Simulation summary

At the r2SCAN+rVV10 level, the (201) facet of SrO$_2$ in Pnma, #62 shows an electron affinity (semilocal DFT) of 0.74 eV and a VBM depth below vacuum (semi-local functional) of 3.77 eV. At the r2SCAN+rVV10 level, the (010) facet of Mg$_2$CdS$_3$ in Fdd2, #43 shows an electron affinity (semilocal DFT) of 3.66 eV and a VBM depth below vacuum (semi-local functional) of 6.73 eV. According to r2SCAN+rVV10, the (01$\bar{1}$) facet of BiZrO$_4$ in P$\bar{1}$, #2 (remark: about 0.4 eV less on a face of like energy) has an electron affinity (semilocal DFT) of 4.86 eV and a VBM depth below vacuum (semi-local functional) of 6.16 eV. According to r2SCAN, the (01$\bar{1}$2) facet of Ba$_3$Mo$_2$O$_9$ in R$\bar{3}$c, #167 has an electron affinity (semilocal DFT) of 2.93 eV and a VBM depth below vacuum (semi-local functional) of 6.18 eV. At the r2SCAN level, the (11$\bar{2}$0) facet of β-Si$_3$N$_4$ shows an electron affinity (semilocal DFT) of 1.06 eV and a VBM depth below vacuum (semi-local functional) of 6.05 eV. In experiments on Si3N4 (amorphous), the electron affinity is 2 eV. At the r2SCAN+rVV10 level, the (110) facet of BiNb$_2$O$_6$F in Imma, #74 (remark: the crystal distorts in a learned potential) shows an electron affinity (semilocal DFT) of 4.77 eV and a VBM depth below vacuum (semi-local functional) of 7.36 eV. At the r2SCAN+rVV10 level, the (010) facet of beta-SnSe in Cmcm, #63 (remark: the crystal distorts in a learned potential) shows an electron affinity (semilocal DFT) of 4.00 eV and a VBM depth below vacuum (semi-local functional) of 4.33 eV. Measurements on SnSe (orthorhombic (GeS-type, Pnma)) find an electron affinity of 4.03 eV ((100) face, photoemission plus optical absorption) and an ionisation energy of 4.92 eV ((100) face, XPS secondary cut-off). According to r2SCAN+rVV10, the (100) surface of Sm2(SeO3)3 in P-1 (remark: 4f levels left out) has an electron affinity (semilocal DFT) of 2.69 eV and a VBM depth below vacuum (semi-local functional) of 6.96 eV. At the r2SCAN+rVV10 level, the (111) facet of Ca$_2$GeO$_4$ in Pbam, #55 (remark: about 1.6 eV more on a face of like energy) shows an electron affinity (semilocal DFT) of 2.09 eV and a VBM depth below vacuum (semi-local functional) of 5.54 eV. According to r2SCAN+rVV10, the (11$\bar{1}$) facet of LuYO$_2$(O$_2$) in Cm, #8 has an electron affinity (semilocal DFT) of 1.51 eV and a VBM depth below vacuum (semi-local functional) of 5.84 eV. At the r2SCAN+rVV10 level, the (101) facet of melilite-type Ba$_2$ZnGe$_2$O$_7$ (remark: about 1.2 eV more on a face of like energy) shows an electron affinity (semilocal DFT) of 2.07 eV and a VBM depth below vacuum (semi-local functional) of 5.79 eV. According to r2SCAN+rVV10, the (100) facet of Bi$_2$Te$_3$ in Pnma, #62 has an electron affinity (semilocal DFT) of 4.18 eV and a VBM depth below vacuum (semi-local functional) of 4.71 eV. When Bi2Te3 (R-3m) is measured, the electron affinity is 5.2 eV and the ionisation energy is 5.3 eV (photoemission threshold). At the r2SCAN+rVV10 level, the (101) facet of chalcopyrite CuAlS$_2$ in I$\bar{4}$2d, #122 shows an electron affinity (semilocal DFT) of 3.36 eV and a VBM depth below vacuum (semi-local functional) of 5.59 eV. According to r2SCAN+rVV10, the (110) facet of Pb$_3$SnTe$_4$ in P4/mmm, #123 (remark: about 1.0 eV more on a face of like energy) has an electron affinity (semilocal DFT) of 3.67 eV and a VBM depth below vacuum (semi-local functional) of 4.18 eV. According to r2SCAN+rVV10, the (100) surface of Sr2ZnMoO6 in I4/m (remark: about 0.6 eV more on a face of like energy) has an electron affinity (semilocal DFT) of 3.91 eV and a VBM depth below vacuum (semi-local functional) of 6.38 eV. According to r2SCAN, the (100) facet of Y$_2$SiO$_5$ in C2/c, #15 has an electron affinity (semilocal DFT) of 1.19 eV and a VBM depth below vacuum (semi-local functional) of 6.30 eV. At the r2SCAN+rVV10 level, the (010) facet of ordered GeTe$_{0.75}$Se$_{0.25}$ in P2/c, #13 (remark: about 0.4 eV less on a face of like energy; the crystal distorts in a learned potential) shows an electron affinity (semilocal DFT) of 4.20 eV and a VBM depth below vacuum (semi-local functional) of 4.52 eV. At the r2SCAN+rVV10 level, the (110) facet of AgInTe$_2$ in I$\bar{4}$2d, #122 shows an electron affinity (semilocal DFT) of 4.63 eV and a VBM depth below vacuum (semi-local functional) of 5.18 eV. At the r2SCAN level, the (0001) facet of Ba$_3$(AsO$_4$)$_2$ in R$\bar{3}$m, #166 shows an electron affinity (semilocal DFT) of -0.29 eV and a VBM depth below vacuum (semi-local functional) of 4.88 eV. According to r2SCAN+rVV10, the (010) facet of Cd$_4$OS$_3$ in Pmn2$_1$, #31 has an electron affinity (semilocal DFT) of 5.34 eV and a VBM depth below vacuum (semi-local functional) of 6.45 eV. According to r2SCAN+rVV10, the (101) facet of PbFeO(BO$_3$) in Pnma, #62 has an electron affinity (semilocal DFT) of 4.21 eV and a VBM depth below vacuum (semi-local functional) of 5.75 eV. According to r2SCAN+rVV10, the (010) facet of wurtz-stannite Li$_2$CdSnS$_4$ has an electron affinity (semilocal DFT) of 3.87 eV and a VBM depth below vacuum (semi-local functional) of 6.32 eV. At the r2SCAN+rVV10 level, the (31$\bar{1}$) facet of KInO in C2/m, #12 (remark: about 0.9 eV less on a face of like energy) shows an electron affinity (semilocal DFT) of 2.16 eV and a VBM depth below vacuum (semi-local functional) of 2.83 eV. According to r2SCAN, the (110) facet of pyrochlore Y$_2$Hf$_2$O$_7$ has an electron affinity (semilocal DFT) of 2.15 eV and a VBM depth below vacuum (semi-local functional) of 5.91 eV. According to r2SCAN+rVV10, the (20$\bar{1}$) facet of Bi$_2$AsS$_2$ in C2/m, #12 has an electron affinity (semilocal DFT) of 3.79 eV and a VBM depth below vacuum (semi-local functional) of 4.20 eV. According to r2SCAN+rVV10, the (010) facet of α′-Ga$_2$S$_3$ in Cc, #9 has an electron affinity (semilocal DFT) of 3.87 eV and a VBM depth below vacuum (semi-local functional) of 6.21 eV. According to r2SCAN+rVV10, the (100) facet of Sr$_7$W$_4$O$_{19}$ in C2/m, #12 (remark: about 1.5 eV less on a face of like energy; the crystal distorts in a learned potential) has an electron affinity (semilocal DFT) of 3.01 eV and a VBM depth below vacuum (semi-local functional) of 6.23 eV. According to r2SCAN+U+rVV10, the (100) surface of BiNiO(AsO4) in P-1 has an electron affinity (semilocal DFT) of 2.51 eV and a VBM depth below vacuum (semi-local functional) of 6.05 eV. According to r2SCAN, the (010) facet of TmAgW$_2$O$_8$ in P2/c, #13 (remark: 4f levels left out) has an electron affinity (semilocal DFT) of 3.97 eV and a VBM depth below vacuum (semi-local functional) of 6.23 eV. At the r2SCAN+rVV10 level, the (110) facet of K$_2$HgO$_2$ in I4/mmm, #139 shows an electron affinity (semilocal DFT) of 1.97 eV and a VBM depth below vacuum (semi-local functional) of 4.36 eV. At the r2SCAN+rVV10 level, the (001) facet of ordered SrZr$_{0.75}$Ti$_{0.25}$O$_3$ in P$\bar{1}$, #2 (remark: from the mean of two faces 1.9 eV apart; about 1.5 eV more on a face of like energy) shows an electron affinity (semilocal DFT) of 2.02 eV and a VBM depth below vacuum (semi-local functional) of 5.16 eV. At the r2SCAN+rVV10 level, the (100) facet of SrAl$_2$Te$_4$ in I422, #97 shows an electron affinity (semilocal DFT) of 3.93 eV and a VBM depth below vacuum (semi-local functional) of 5.70 eV.